Simulation summary

[r²SCAN] hexagonal ThGa₂ (space group P6/mmm, hexagonal), biaxial ε_∥ = -0.75%, (0001) plane: atomic volume = 22.0 A^3/atom [expt.: unstrained ThGa2 (P6/mmm): volume 22.17 Å³/atom (diffraction)]
[r²SCAN] tetragonal ordered In₀.₅Ga₀.₂₅Al₀.₂₅P (space group P-4m2, tetragonal): atomic volume = 22.9 A^3/atom
[LDA] ZrTaC2 (space group R-3m): atomic volume = 11.6 A^3/atom
[LDA] Ge (space group Ia-3): atomic volume = 20.4 A^3/atom [expt.: Ge (Fd-3m): volume 22.64 Å³/atom (298 K, diffraction)]
[optB88-vdW] TiWAs2 (space group Imm2), +0.5% biaxial strain in the (010) plane: atomic volume = 17.0 A^3/atom
[PET-MAD-S 1.6 (machine-learned potential)] IrWO5 (space group Amm2), +1% uniaxial strain along [010]: atomic volume = 13.1 A^3/atom
[MACE-MPA-0 (machine-learned potential)] α-quartz SiO₂ (space group P3₂21, trigonal): atomic volume = 13.4 A^3/atom [expt.: volume 12.56 Å³/atom (298 K, diffraction)]
[GGA-PBEsol] rhombohedral TaMo (space group R-3m, rhombohedral): atomic volume = 16.9 A^3/atom